At the PET-OMat-S (machine-learned potential) level, YPt3B (space group Pm-3m) shows a volume of 16.3 Å³/atom.

According to DFT (LDA), hexagonal BiNbC2 (space group P6_3mc, #186) (at 1 GPa) has a computed smallest direct gap of 1.037 eV.

At the DFT-PBE level, rhombohedral ScAlO3 (scandium aluminate) (space group R32, #155) (remark: doubtful) shows a hole mass (harmonic mean over directions) of 1.739 m_e.

At the DFT-PBE level, rhombohedral BiMn2ScO6 (space group R3, #146) shows a formation energy of -1.98 eV/atom.

According to MACE-MPA-0 (machine-learned potential), monoclinic ZrRuGe2Si2 (space group C2, #5) has a formation energy of -0.26 eV/atom.

According to DFT-r2SCAN, monoclinic Li2ZrMn3O8 (space group Cc, #9) has a largest spin moment on one atom of 3.710 μB.

According to DFT-PBEsol, trigonal ordered Si0.5Ge0.5 (space group P3m1, #156) (+0.75% shear strain between [1-100] and [0001]) has a computed smallest direct gap of 0.464 eV.

According to PBE+D3(BJ), tetragonal MgI2 (magnesium iodide) (space group P4/mmm, #123) has a volume of 47.2 Å³/atom. Experimentally, MgI2 (P-3m1) has a volume of 34.18 Å³/atom (150 K, diffraction).

According to DFT-PBEsol, hexagonal ordered Ge1.5Si1.5N4 (space group P-6, #174) (+3% uniaxial strain along [1-100], other dimensions held) (remark: doubtful) has an energy relative to the unstrained cell of 10.13 meV/atom.

At the DFT-PBEsol level, trigonal InGa2P3 (space group P3m1, #156) (-2% uniaxial strain along [0001]) shows a mean transverse strain of 0.451 %.

At the AM05 level, orthorhombic Sn2InNbO6 (space group Amm2, #38) shows a computed smallest direct gap of 2.130 eV.

According to LDA+U, tetragonal Pb2CuCdO4 (space group P4/mmm, #123) has a computed band gap of 0.00 eV.

According to DFT-r2SCAN, hexagonal WN (tungsten mononitride) (space group P6_3mc, #186) (remark: doubtful) has a mean Fermi velocity of 4.116 10⁵ m/s.

At the DFT-PBEsol level, VFe2Be (space group Fm-3m) shows a density of states within about 0.2 eV of the Fermi level of 0.835 states/eV per atom, a mean Fermi velocity of 2.388 10⁵ m/s, a spin polarisation near the Fermi level of -62.84 %, a largest spin moment on one atom of 0.525 μB, a Drude plasma energy (mean over directions) of 3.988 eV and a resistivity times mean free path, ρλ (mean over directions) of 8.888 10⁻¹⁶ Ω m².

According to DFT-PBEsol, L12 Pd3Au (space group Pm-3m, #221) (-2% biaxial strain in the (110) plane) (remark: doubtful) has a mean Fermi velocity of 2.630 10⁵ m/s.

At the DFT-r2SCAN level, trigonal VSi4C4Sn (space group P3m1, #156) (remark: doubtful: it includes the strain energy of another functional's geometry) shows a formation energy of 0.23 eV/atom.